## CaF2-type NiSi2, neutral Ni vacancy (V_Ni), 24-atom cell
LDA results
DOS within ~0.4 eV of E_F: 0.283 states/eV per atom

## Hf2S3Se (Cm)
LDA results
remark: doubtful: it includes the strain energy of another functional's geometry
formation enthalpy: -1.68 eV/atom

## (0001) hexagonal Na3Bi surface (P63/mmc), 14.0 Å film
r2SCAN results
vacuum work function: 3.86 eV

## HfNbC2 (R-3m)
r2SCAN results
lattice parameter a: 3.215 Å
c lattice constant: 15.80 Å

## In2PSb (P3m1)
PBEsol results
remark: without LO-TO splitting
highest Γ-point phonon frequency: 292 cm-1

## cubic SrTiO3 (Pm-3m)
LDA (VWN) results
theoretical E_g: 1.73 eV
experiment: band gap 3.2 eV (bulk)

## CsCl-type LiHg (Pm-3m), (110) surface, 9.2 Å film
WC results
vacuum work function: 3.66 eV

## CuSnO2 (P4mm), two-dimensional crystal, 2 layers
LDA results
remark: doubtful
vacuum work function: 4.95 eV

## CrSBr (Pmmn), two-dimensional crystal, 1 layer
HSE03 results
theoretical E_g: 1.80 eV
experiment: CrSBr (Pmmn): optical gap 1.32 eV (film, 7 layers, 4 K, micro-photoluminescence)

## FeO (P42/mmc)
PBEsol results
remark: not the ground state
average volume per atom: 9.7 Å3/atom
experiment: FeO (R-3m): volume 10.05 Å³/atom (10 K, diffraction)

## CdHgS2, (11-20) thin film, about 8 Å thick, with Se for the outermost S
rSCAN results
CBM depth below vacuum: 4.39 eV

## fluorite CdF2 (Fm-3m), (111) surface, 9.5 Å film
PBE results
E_vac − E_VBM: 8.28 eV
experiment: CdF2 (Fm-3m): ionisation energy 11.7 eV (photoemission threshold, UPS)

## TaNbMo2Se8 (Pmm2)
rev-vdW-DF2 results
DOS within ~0.4 eV of E_F: 0.379 states/eV per atom

## CdHgZnS3 (P3m1)
MACE-MPA-0 (machine-learned potential) results
formation enthalpy: -0.50 eV/atom

## (11-20) SrAl2Si2 surface (P-3m1), 8.4 Å film
PBE+D3 results
E_vac − E_VBM: 3.65 eV

## CdZnO2 (P3m1), neutral Zn vacancy (V_Zn) (site 3 of 3), 36-atom cell
PBEsol results
remark: doubtful: the moment doesn't fit the electron count, so bands are partly filled on this k-mesh
net magnetic moment of the simulation cell (spin only): 0.750 Bohr magnetons
maximum site-projected spin moment: 0.086 Bohr magnetons